{"compound": "(11-20) rosiaite-type manganese(II) antimonate surface", "system": "d_slab = 5.2 Å", "method": "HSE12s", "remark": "doubtful: the cell's symmetry or starting geometry may have kept it from a lower structure", "calculated band gap [eV]": 1.11, "experiment": "MnSb2O6 (P321): band gap 1.78 eV (nanostructure, photoacoustic spectroscopy)"}
{"compound": "Co3Cu4", "space_group": "I4mm, #107", "method": "PET-OMat-S (machine-learned potential)", "lowest optical phonon at the zone centre (negative if imaginary) [cm⁻¹]": 80.48}
{"compound": "(010) CdHg4SeTe4 surface", "space_group": "Imm2, #44", "system": "d_slab = 9.1 Å", "method": "HISS", "calculated band gap [eV]": 1.56}
{"compound": "Zn2Cd2SSeTe2", "space_group": "Amm2, #38", "method": "PBEsol", "volume [Å³/atom]": 27.1}
{"compound": "MgCd4Zn3S8", "space_group": "Pm, #6", "system": "mercury dopant on a cadmium site (site 3 of 4), 1-in-8 replacement", "method": "r²SCAN", "substitution energy [eV]": 1.22}
{"compound": "(110) Ta4MoCr surface", "space_group": "P4/mmm, #123", "system": "d_slab = 11.2 Å", "method": "HSE03", "density of states within about 0.2 eV of the Fermi level [states/eV per atom]": 0.666}
{"compound": "(100) SrCo2Ga5 surface", "space_group": "Immm, #71", "system": "d_slab = 4.0 Å", "method": "r²SCAN", "surface energy [J/m2]": 1.16}
{"compound": "ordered Ba0.5Sr0.5", "space_group": "P-3m1, #164", "method": "r²SCAN", "density of states within about 0.2 eV of the Fermi level [states/eV per atom]": 1.514, "mean Fermi velocity [10⁵ m/s]": 2.196}
{"compound": "ScZr5Ru4", "space_group": "P4/mmm", "system": "(101) surface, 12.7 Å film", "method": "PBEsol", "calculated band gap [eV]": 0.00}
{"compound": "V2W", "space_group": "P63/mmc", "system": "(10-10) surface, 8.5 Å film", "method": "r²SCAN", "density of states within about 0.2 eV of the Fermi level [states/eV per atom]": 0.914}
{"compound": "oP10-chromium tetraboride", "method": "PBEsol", "elastic Debye temperature [K]": 1336}
{"compound": "Cu2FeSnS4", "space_group": "P-42m", "method": "HSE06", "largest spin moment on one atom [μB]": 3.440}
{"compound": "CoRhAs2P2", "space_group": "Pc, #7", "method": "HSE06", "onset of strong absorption (10 per μm) [eV]": 1.536, "reflectance at 589 nm [%]": 44.20, "refractive index at 589 nm": 4.718, "refractive index at 193 nm": 1.847, "extinction coefficient at 193 nm": 2.572}
{"compound": "BaPtAl6", "space_group": "P4/mmm, #123", "system": "neutral aluminum monovacancy (9-fold site), simulation box of 32 atoms", "method": "mBEEF", "density of states within about 0.4 eV of the Fermi level [states/eV per atom]": 0.335}
{"compound": "D011 nickel trialuminide", "system": "silver dopant on a nickel site, 1-in-8 replacement", "method": "MS1", "density of states within about 0.4 eV of the Fermi level [states/eV per atom]": 0.276}
{"compound": "CoTeMoO6", "space_group": "P21212, #18", "system": "2D sheet, thickness 1 layer", "method": "HSE06", "remark": "not the ground state", "electron affinity [eV]": 4.49}
{"compound": "A15 Nb3Al", "space_group": "Pm-3n", "system": "Ag substituting for Al, 1 in 8", "method": "PBEsol", "substitution energy [eV]": 1.25}
{"compound": "Ta2Nb2TiC5", "space_group": "R3m, #160", "system": "hafnium dopant on a niobium site (site 2 of 2), 1-in-8 replacement", "method": "LDA", "density of states within about 0.4 eV of the Fermi level [states/eV per atom]": 0.327}
{"compound": "(11-20) YAgOSe surface", "space_group": "R-3m, #166", "system": "d_slab = 3.9 Å", "method": "LDA", "ionization energy [eV]": 5.42}
{"compound": "(110) Pt7Sn3 surface", "space_group": "C2/m, #12", "system": "d_slab = 7.6 Å", "method": "rMS-RPBEl", "density of states within about 0.2 eV of the Fermi level [states/eV per atom]": 0.491}
{"compound": "Ti6In2N", "space_group": "P4/mmm", "system": "Sn substituting for Ti (14-fold site), 4.17% Sn", "method": "HSE06", "density of states within about 0.4 eV of the Fermi level [states/eV per atom]": 0.764}
{"compound": "Co2Rh3PtNi2", "space_group": "Cm, #8", "method": "r²SCAN", "net magnetic moment [μB/atom]": 1.14}
{"compound": "(010) Ca4AgCuN2 surface", "space_group": "Amm2, #38", "system": "d_slab = 5.3 Å", "method": "optB88-vdW", "remark": "doubtful: it includes the strain energy of another functional's geometry", "surface energy [J/m2]": 1.27}
{"compound": "A7 elemental antimony", "system": "scandium on a lattice site, dopant: Sc, 6.25%", "method": "AM05", "density of states within about 0.4 eV of the Fermi level [states/eV per atom]": 0.231}
{"compound": "IrRhCoCu", "space_group": "P3m1, #156", "method": "PBEsol", "lattice constant a [Å]": 2.642, "lattice constant c [Å]": 8.372, "density [g/cm³]": 13.70, "mean distance to the nearest neighbour [Å]": 2.561, "shortest distance between two atoms [Å]": 2.534}
{"compound": "(100) LiCdPSe4 surface", "space_group": "I-4, #82", "system": "d_slab = 15.4 Å", "method": "r2SCAN+D3(BJ)", "surface energy [J/m2]": 0.38}
{"compound": "orthorhombic beryllium silicon nitride", "system": "indium dopant on a beryllium site, 1-in-8 replacement", "method": "HSE06", "lattice constant a [Å]": 5.043, "lattice constant b [Å]": 5.833, "lattice constant c [Å]": 4.767, "mean distance from the doped site to its 4 nearest neighbours [Å]": 2.111, "change in volume per atom [%]": 5.827}
{"compound": "(10-10) TiNi3Zn2 surface", "space_group": "P-3m1, #164", "system": "d_slab = 7.1 Å", "method": "r²SCAN", "work function [eV]": 4.04}
{"compound": "ScCu2InO4", "space_group": "C2/m, #12", "system": "titanium dopant on a scandium site, 1-in-4 replacement", "method": "HISS", "calculated gap between filled and empty levels [eV]": 2.945, "net spin moment of the cell [μB]": 1, "largest spin moment on one atom [μB]": 0.799}
{"compound": "(110) LuFeNO surface", "space_group": "P4/mmm, #123", "system": "d_slab = 9.2 Å", "method": "HSE06", "net magnetic moment [μB/atom]": 1.00}
{"compound": "HfAgGe2", "space_group": "P4/nmm", "method": "r2SCAN+SOC", "remark": "doubtful: it includes the strain energy of another functional's geometry", "formation energy [eV/atom]": -0.28}
{"compound": "ZrTiNbN3", "space_group": "C2/c", "system": "neutral Zr-on-Nb antisite, 36-atom cell", "method": "HSE12", "density of states within about 0.4 eV of the Fermi level [states/eV per atom]": 0.291}